Calculated properties

According to r2SCAN+U, harmonic, layered LiCoO2 has a lowest optical phonon frequency at Γ from r2SCAN+U (negative if imaginary) of 248 1/cm, a max. phonon frequency at q = 0 (r2SCAN+U, without NAC) of 616 1/cm, a minimum phonon frequency over cell-doubling q-points calculated with r2SCAN+U (negative values indicate imaginary modes) of 88 1/cm, a frequency of the most unstable phonon mode from r²SCAN+U (negative, or 0 if all modes are stable) of 0 1/cm, a maximum phonon frequency (r2SCAN+U) of 712 1/cm and an average vibrational frequency from r2SCAN with a Hubbard U correction of 434 1/cm. Experimentally, it has a highest zone-centre phonon of 595 cm⁻¹ (rhombohedral layered, Raman spectroscopy).
At the DD-RSH-CAM with spin-orbit coupling level, KGa3 in I-4m2, tetragonal shows a calculated bandgap of 0.38 eV.
At the r2SCAN+rVV10 level, Ba2LaCl7 in C2/c, monoclinic shows a ρ_calc of 4.03 g/cm3, a formation energy with respect to competing phases of 28 meV per atom and an E_coh of 4.73 eV per atom.
At the PBEsol, from the optical spectrum level, Mg5Hg4Sb in P4/mmm, tetragonal (wavelength: 633, thickness: 10) shows a Drude plasma energy ħω_p of 8.42 eV.
At the a learned potential, harmonic, on a structure that the potential relaxed and DFT didn't level, CaAg2Ge2 in I4/mmm, tetragonal (element: Ca) shows a wavenumber of the lowest-lying q = 0 optical phonon computed with an ML potential (negative for an unstable mode) of 72 1/cm, an ω_max(Γ) (MLIP, no LO-TO splitting) of 255 1/cm, a lowest vibrational wavenumber among modes that double the unit cell (machine-learned force field, negative when imaginary) of 51 1/cm, a frequency of the most unstable phonon mode with a machine-learned interatomic potential (negative, or 0 if all modes are stable) of 0 1/cm, a MLIP maximum phonon frequency of 266 1/cm and an average phonon frequency from a machine-learning interatomic potential of 131 1/cm.
At the r2SCAN+D4 level, IrAsTe in P2_13, cubic shows a ⁷⁵As NQR frequency of 70.3 MHz.
At the hybrid DFT (HSE06) level, NaAsTe2 in Cc shows a calculated Eg (direct) of 1.40 eV.
At the r2SCAN+rVV10 level, MgBrCl in P3m1, trigonal shows an atomic volume of 24.3 Å³ per atom.